- BiCd4O(BO3)3 (No. 8): hybrid DFT (HSE06) theoretical least direct gap 4.17 eV, density 6.39 g/cm³, energy above competing phases 7 meV/atom
- ordered Mg0.8Zn0.2S (No. 160), temperature: 300, mass of: Zn, mass: 46.7: Boltzmann equation in r²SCAN+rVV10, with Zn's mass set to 46.7 share of the lattice thermal conductivity that is tunnelling between modes at 300 K by the Boltzmann equation in r2SCAN, with one element's mass changed 1.11 %, share of the heat-carrying phonons' scattering that is by four-phonon collisions at 300 K by the Boltzmann equation in r2SCAN, with one element's mass changed 11.0 %, free path beyond which half of the heat is carried at 300 K by the Boltzmann equation in r2SCAN, with one element's mass changed 60.5 nm, lattice thermal conductivity along a at 300 K by the Boltzmann equation in r2SCAN, with one element's mass changed 22.74 W/(m K), lattice thermal conductivity along b at 300 K by the Boltzmann equation in r2SCAN, with one element's mass changed 22.74 W/(m K), lattice thermal conductivity along c at 300 K by the Boltzmann equation in r2SCAN, with one element's mass changed 15.44 W/(m K)
- TaNbW (Fmm2): Ziman's formula (on r²SCAN's electron-phonon coupling, with PBEsol's spin-orbit correction) rise of the phonon-limited resistivity with temperature at 300 K in r2SCAN, with any correction for spin-orbit coupling 0.362 % per K
- Sc4GeS3 (I4/mmm), (100) surface: DFT (r2SCAN) surface energy 0.68 J/m²
- Bi2O2(SO4) (No. 14): hybrid DFT (HSE06) net magnetic moment 0.00 μB per atom
- Y2NiGe6 (No. 38): DFT (r2SCAN) width of the hyperbolic range of photon energy 0.00 eV, chroma C* 2, lightness L* 81, redness a* 0.00, yellowness b* 2, least plasma energy over polarisations 2.31 eV
- Cu5Cr2O10 (P-1): r²SCAN+U net magnetic moment 0.00 μB per atom
- α-CsSb (P212121): DFT (r2SCAN) volume 48.3 Å³ per atom [measured: volume = 46.16 Å³/atom (diffraction)]
- Al2MoO6 (No. 136): r²SCAN+U shear modulus 137 GPa, Young's modulus 344 GPa
- CsLi3Te2 (C2/m): DFT (r2SCAN) formation energy -1.21 eV per atom
- PtSiSb (Pbca): DFT (r2SCAN) volume 19.5 Å³ per atom [measured: volume = 18.99 Å³/atom (diffraction)]
- PbSb2Te4 (R-3m), temperature: 600, bands: hse06, carriers: holes, doping: 19: r²SCAN's bands fitted to HSE06's (with spin-orbit coupling) band gap of the bands used, in HSE06 with spin-orbit coupling 0.12 eV
- calcium copper selenite (No. 15): r²SCAN+U bulk modulus 58 GPa
- MgGaTi(PO4)3 (R3c), temperature: 300: hybrid DFT (HSE06) lattice thermal conductivity along c at 300 K by the Boltzmann equation in HSE06 3.31 W/(m K)
- bromine pentafluoride (No. 36): HSE06+D3 net magnetic moment 0.00 μB per atom
- ordered Mg0.5Hg0.5Te (No. 122), temperature: 300: r²SCAN+rVV10 lattice thermal conductivity in its best direction at 300 K by the Boltzmann equation in r2SCAN 0.70 W/(m K), mean lattice thermal conductivity with one isotope of each element at 300 K by the Boltzmann equation in r2SCAN 0.67 W/(m K), share of the heat-carrying phonons' scattering that is by four-phonon collisions at 300 K by the Boltzmann equation in r2SCAN 37.0 %, free path beyond which half of the heat is carried at 300 K by the Boltzmann equation in r2SCAN 20.7 nm, lattice thermal conductivity along a at 300 K by the Boltzmann equation in r2SCAN 0.64 W/(m K), lattice thermal conductivity along b at 300 K by the Boltzmann equation in r2SCAN 0.64 W/(m K)
- HfAs2 (Pnma): DFT (r2SCAN) bulk modulus 122 GPa
- K3TiS3 (No. 12): r²SCAN+rVV10 formation energy -1.52 eV per atom
- LiOsF6 (No. 148): r²SCAN with the gap of HSE06, with independent particles film's extinction coefficient k at 193 nm 0.46, film's refractive index n at 193 nm 2.63
- Na3SiTe3 (No. 14): DFT (r2SCAN) formation energy -0.83 eV per atom
- ThNbSi3 (P63/mmc): DFT (r2SCAN) resistivity at 300 K 27.7 μΩ cm
- zinc-blende CdSe (F-43m): DFT (r2SCAN) theoretical Kane energy of the transition across the least direct gap 10.20 eV
- Ba3SeO6 (No. 148): DFT (r2SCAN) formation energy -2.23 eV per atom
- Mn7F16 (No. 12), temperature: 300: DFT (r2SCAN) (remark: without scattering by electrons or spins) lattice thermal conductivity in its best direction at 300 K by the Boltzmann equation in r2SCAN 2.88 W/(m K), mean lattice thermal conductivity with one isotope of each element at 300 K by the Boltzmann equation in r2SCAN 2.43 W/(m K), lattice thermal conductivity along a at 300 K by the Boltzmann equation in r2SCAN 2.76 W/(m K), lattice thermal conductivity along b at 300 K by the Boltzmann equation in r2SCAN 2.62 W/(m K), lattice thermal conductivity along c at 300 K by the Boltzmann equation in r2SCAN 1.86 W/(m K)